Computed values

crystal & symmetry & theory & volume [Å³/atom] & measured \\
\hline
tetragonal MoTaN & P4/nmm & BEEF-vdW & 12.6 & volume = 12.34 Å³/atom (diffraction) \\